Calculated properties

compound & space group & system & measured & method & remark & result \\
\hline
tetragonal ordered In₀.₅Al₀.₅P & P4̄m2 & - & In0.5Al0.5P (alloy, F-43m): electron mobility 400 cm²/(V s) (1e+17 carriers per cm³, 300 K, n-type, Se-doped) & PBEsol on HSE06 bands + SOC & - & electron mobility at 300 K (mean over directions) 307.7 cm²/(V s); electron mobility at 300 K (in the basal plane) 245.7 cm²/(V s); electron mobility at 300 K (along c) 431.6 cm²/(V s); hole mobility at 300 K (mean over directions) 183.2 cm²/(V s); hole mobility at 300 K (in the basal plane) 184.8 cm²/(V s); hole mobility at 300 K (along c) 180.2 cm²/(V s) \\
MgO & Fm-3m & +3.38% shear strain between [001] and [110] & unstrained MgO (Fm-3m): electron mobility 10 cm²/(V s) & PBEsol on HSE06 bands + SOC & - & electron mobility at 300 K (mean over directions) 292.2 cm²/(V s) \\
CuAu-ordered Ga₀.₅Al₀.₅N & P4̄m2 & -1% biaxial strain in the (001) plane & Ga0.5Al0.5N (alloy, P63mc): electron mobility 74 cm²/(V s) (film, 4.4e+18 carriers per cm³, n-type, Si-In co-doped) & PBEsol on HSE06 bands + SOC & doubtful & electron mobility at 300 K (mean over directions) 1009 cm²/(V s); electron mobility at 300 K (in the strained plane, on average) 1063 cm²/(V s) \\
rhombohedral BeZnSe₂ & R3m & +1.5% biaxial strain in the (0001) plane & - & PBEsol on HSE06 bands + SOC & - & electron mobility at 300 K (mean over directions) 187.5 cm²/(V s); electron mobility at 300 K (in the strained plane, on average) 183.3 cm²/(V s); electron mobility at 300 K (normal to the strained plane) 195.9 cm²/(V s); hole mobility at 300 K (mean over directions) 109.3 cm²/(V s); hole mobility at 300 K (in the strained plane, on average) 136.1 cm²/(V s); hole mobility at 300 K (normal to the strained plane) 55.69 cm²/(V s) \\
zinc-blende CdS & F-43m & -2.25% biaxial strain in the (111) plane & unstrained CdS (hexagonal, P63mc): hole mobility 50 cm²/(V s) (300 K, highest reported); unstrained CdS (sphalerite, F-43m): electron mobility 20 cm²/(V s) & PBEsol on HSE06 bands + SOC & - & electron mobility at 300 K (mean over directions) 387.6 cm²/(V s); electron mobility at 300 K (in the strained plane, on average) 369.0 cm²/(V s); electron mobility at 300 K (normal to the strained plane) 424.8 cm²/(V s); hole mobility at 300 K (mean over directions) 34.97 cm²/(V s); hole mobility at 300 K (in the strained plane, on average) 42.04 cm²/(V s); hole mobility at 300 K (normal to the strained plane) 20.84 cm²/(V s) \\
BN & P-6m2 & at 1.5 GPa & BN (cubic, F-43m): hole mobility 500 cm²/(V s) (300 K, p-type, acceptor concentration 5e18 cm-3); BN (cubic, F-43m) at ambient pressure: electron mobility 200 cm²/(V s) (300 K), hole mobility 500 cm²/(V s) (300 K); BN (zincblende, F-43m): electron mobility 200 cm²/(V s) (n-type, highest achieved, donor density 6e16 cm-3) & PBEsol on HSE06 bands + SOC & - & electron mobility at 300 K (mean over directions) 28.20 cm²/(V s); electron mobility at 300 K (in the basal plane) 40.25 cm²/(V s); electron mobility at 300 K (along c) 4.089 cm²/(V s); hole mobility at 300 K (mean over directions) 72.15 cm²/(V s); hole mobility at 300 K (in the basal plane) 103.4 cm²/(V s); hole mobility at 300 K (along c) 9.598 cm²/(V s) \\
zinc-blende ZnO & - & - & ZnO (adamantine, P63mc): electron mobility 200 cm²/(V s) (300 K, Hall mobility) & PBEsol on HSE06 bands + SOC & - & electron mobility at 300 K (mean over directions) 310.2 cm²/(V s); electron mobility at 300 K (in the strained plane, on average) 310.2 cm²/(V s); electron mobility at 300 K (normal to the strained plane) 310.2 cm²/(V s) \\
tetragonal ordered Sc₀.₅Al₀.₅N & P4/mmm & -0.5% uniaxial strain along [110] & - & PBEsol on HSE06 bands + SOC & doubtful & electron mobility at 300 K (mean over directions) 421.3 cm²/(V s); electron mobility at 300 K (along the stress) 632.4 cm²/(V s); electron mobility at 300 K (across the stress, on average) 315.7 cm²/(V s) \\
rhombohedral AlH₃ & R3̄c & -0.75% biaxial strain in the (0001) plane & - & PBEsol on HSE06 bands + SOC & - & electron mobility at 300 K (mean over directions) 641.6 cm²/(V s); electron mobility at 300 K (in the strained plane, on average) 442.2 cm²/(V s); electron mobility at 300 K (normal to the strained plane) 1040 cm²/(V s) \\
hexagonal YSeH & P6̄m2 & - & - & PBEsol on HSE06 bands + SOC & - & electron mobility at 300 K (mean over directions) 381.7 cm²/(V s); electron mobility at 300 K (in the basal plane) 470.6 cm²/(V s); electron mobility at 300 K (along c) 203.8 cm²/(V s); electron mobility at 300 K (along the stress) 470.6 cm²/(V s); electron mobility at 300 K (across the stress, on average) 337.2 cm²/(V s); hole mobility at 300 K (mean over directions) 427.7 cm²/(V s) \\
trigonal ordered In₀.₅Al₀.₅N & P3m1 & -1.6% biaxial strain in the (0001) plane & - & PBEsol on HSE06 bands + SOC & - & electron mobility at 300 K (mean over directions) 850.1 cm²/(V s); electron mobility at 300 K (in the strained plane, on average) 769.1 cm²/(V s); electron mobility at 300 K (normal to the strained plane) 1012 cm²/(V s); hole mobility at 300 K (mean over directions) 32.84 cm²/(V s); hole mobility at 300 K (in the strained plane, on average) 42.34 cm²/(V s); hole mobility at 300 K (normal to the strained plane) 13.83 cm²/(V s) \\
rutile SnO₂ & P4₂/mnm & -2% biaxial strain in the (001) plane & SnO2 (rutile, P42/mnm): electron mobility 240 cm²/(V s) (highest reported, undoped) & PBEsol on HSE06 bands + SOC & - & electron mobility at 300 K (mean over directions) 309.6 cm²/(V s); electron mobility at 300 K (in the strained plane, on average) 263.4 cm²/(V s); electron mobility at 300 K (normal to the strained plane) 401.9 cm²/(V s) \\
zinc-blende GaP & F-43m & -1% biaxial strain in the (111) plane & unstrained GaP (F-43m): electron mobility 200 cm²/(V s), hole mobility 135 cm²/(V s) (295 K, Hall mobility) & PBEsol on HSE06 bands + SOC & - & electron mobility at 300 K (mean over directions) 250.4 cm²/(V s); electron mobility at 300 K (in the strained plane, on average) 220.1 cm²/(V s); electron mobility at 300 K (normal to the strained plane) 311.0 cm²/(V s); hole mobility at 300 K (mean over directions) 316.2 cm²/(V s); hole mobility at 300 K (in the strained plane, on average) 405.2 cm²/(V s); hole mobility at 300 K (normal to the strained plane) 138.4 cm²/(V s) \\
zinc-blende BeTe & - & - & hole mobility 20 cm²/(V s) (zincblende, 298 K) & PBEsol on HSE06 bands + SOC & - & electron mobility at 300 K (mean over directions) 457.9 cm²/(V s); electron mobility at 300 K (along the stress) 457.9 cm²/(V s); electron mobility at 300 K (across the stress, on average) 457.9 cm²/(V s); hole mobility at 300 K (mean over directions) 619.7 cm²/(V s); hole mobility at 300 K (along the stress) 619.7 cm²/(V s); hole mobility at 300 K (across the stress, on average) 619.7 cm²/(V s) \\
AlSb & - & - & electron mobility 200 cm²/(V s) (ZnS type), hole mobility 400 cm²/(V s) (zincblende, 300 K) & PBEsol on HSE06 bands + SOC & - & electron mobility at 300 K (mean over directions) 342.8 cm²/(V s); electron mobility at 300 K (along the stress) 342.8 cm²/(V s); electron mobility at 300 K (across the stress, on average) 342.8 cm²/(V s); hole mobility at 300 K (mean over directions) 464.6 cm²/(V s); hole mobility at 300 K (along the stress) 464.6 cm²/(V s); hole mobility at 300 K (across the stress, on average) 464.6 cm²/(V s) \\
antifluorite Li₂S & - & +3% biaxial strain in the (110) plane & - & PBEsol on HSE06 bands + SOC & - & electron mobility at 300 K (mean over directions) 106.4 cm²/(V s); electron mobility at 300 K (in the strained plane, on average) 108.2 cm²/(V s); electron mobility at 300 K (normal to the strained plane) 102.8 cm²/(V s) \\